{"formula": "trigonal TaWN2", "sg": "P3m1", "case": "(11-20) facet, 6.0 Å film", "xc": "MACE-MPA-0 (machine-learned potential)", "surface energy [J/m²]": 1.07}
{"formula": "monoclinic WMo3S6Se2", "sg": "Pm", "case": "Bi on the S site (site 1 of 6), 8.33% Bi", "xc": "DFT-LDA", "remark": "doubtful", "net spin moment of the cell [μB]": 0.213, "largest spin moment on one atom [μB]": 0.038}
{"formula": "Sb2Se2Te", "case": "neutral vacant Sb site (next to 6 Se) in a sheet, under -1.5% of biaxial strain in its plane, 35-atom cell, from the pure elements", "xc": "PET-MAD-S 1.6 (machine-learned potential)", "formation energy [eV]": 0.97}
{"formula": "monoclinic MnPt2Ni9", "sg": "P2/m", "case": "neutral vacant Pt site, 24-atom cell, from the pure elements", "xc": "DFT (PBEsol)", "formation energy [eV]": 2.13}
{"formula": "rhombohedral AgCuAl", "sg": "R3m", "case": "(11-20) facet, 5.7 Å film", "xc": "DFT (PBE)", "computed band gap [eV]": 0.00}
{"formula": "monoclinic antimony oxysulfide", "sg": "C2/m", "xc": "optB88-vdW", "hole mass (harmonic mean over directions) [m_e]": 1.429}
{"formula": "NbWS2Se2", "sg": "Pm", "xc": "MACE-MPA-0 (machine-learned potential)", "remark": "doubtful: it includes the strain energy of another functional's geometry", "formation energy [eV per atom]": -0.79}
{"formula": "trigonal Sr2H3I", "sg": "P-3m1", "case": "S on the I site, 1 in 4", "xc": "MACE-MPA-0 (machine-learned potential)", "substitution energy [eV]": 0.07}
{"formula": "zinc-blende cadmium telluride", "case": "(110) facet, 11.5 Å film", "xc": "HSE06@PBE", "computed smallest direct gap [eV]": 2.043, "lab value": "bulk CdTe (F-43m): band gap 1.4 eV (298 K, direct)"}
{"formula": "titanium", "case": "(0001) surface slab, about 12 Å thick, with Cu for the outermost Ti", "xc": "r2SCAN meta-GGA", "work function [eV]": 3.56}
{"formula": "rosiaite (lead metaantimonate)", "xc": "DFT (PBEsol)", "volume [Å³ per atom]": 14.6, "lab value": "volume 14.54 Å³/atom (diffraction)"}
{"formula": "C14 YOs2", "sg": "P63/mmc", "case": "Sc substituting for Y, 25% Sc", "xc": "optB88-vdW", "density of states within about 0.4 eV of the Fermi level [states/eV per atom]": 0.925}